Computed values

ZnBeTe₂ (#115) by hybrid DFT (HSE06) => calculated least direct gap 2.79 eV
HS–Si–Si–OCH₃ surface dimer by VASP (PBE, half hole) => O 1s shift -0.46 eV, Si 2p shift of the left atom 0.55 eV
cubic NiP2 (Pa-3), no spin by DFT (r2SCAN) => volume 13 Å³/atom; vs measured: NiP2 (C2/c): volume = 14.50 Å³/atom (diffraction)
Th₂N₂Te (#164), compare: structure by DFT (PBE) => band gap in PBE 0.69 eV
ZrNi₂Si₂ (#139), (001) facet by RPBE => adsorption energy of H by RPBE -0.47 eV
V₃Pt (#221), (111) facet by DFT (PBE) => surface energy 2.3 J/m2
Sc₂Mg₂Hf₃Al₁₃ (#99) by DFT (r2SCAN) => volume 17 Å³/atom
HfO2: monoclinic HfO2 with 1 O and 1 H added, in charge state +1, structure 46d064 by our DFT code (PBEsol) => energy from the start 0.15 eV
Al2O3: α-Al2O3 with 1 O and 1 H added, in charge state −1, structure 88977a by our DFT code (PBEsol) => energy from the start -1.26 eV
PdAgGe (#189) by DFT (PBEsol) => net moment 0.0 μB/atom
Pd₅P (#63) by DFT (r2SCAN) => energy of formation -0.3 eV/atom
Ba₂PdAu (#225), (211) facet by DFT (r2SCAN) => work function 2.2 eV